[GGA-PBEsol] scheelite-type ZrGeO4, +2.4% biaxial strain in the (110) plane, other dimensions held: mean NN distance = 1.855 Å, distance from oxygen to the closest atom in its first coordination shell = 1.796 Å, maximum distance from O to its first-shell neighbors = 1.803 Å
[HSE06] HfGeO4 (I-4m2): calculated smallest valence-to-conduction band gap at the same k-point = 5.174 eV
[r²SCAN] BaCaTi2O6 (Amm2), on the lattice of BaSrTi2O6: calculated smallest valence-to-conduction band gap at the same k-point = 2.878 eV
[GGA-PBEsol] Ti2VPtAl4 (Pmmm), at 4 GPa: volume per atom = 15 Å^3/atom
[GGA-PBEsol] KNbO3 (Pm-3m): volume per atom = 13 Å^3/atom; vs experiment: KNbO3 (P4mm): volume 12.98 Å³/atom (diffraction)
[GGA-PBE] B4 MgS: volume per atom = 24 Å^3/atom; vs experiment: MgS (Fm-3m): volume 17.61 Å³/atom (diffraction)
[GGA-PBE] PtNiSi (F-43m): electronic DOS in a window of about ±0.2 eV centered on the Fermi energy = 0.547 states/eV per atom, avg. Fermi velocity v_F = 5.403 10⁵ m/s
[GGA-PBE] Sr2TiPbO6 (P4/mmm): incompressibility = 133 GPa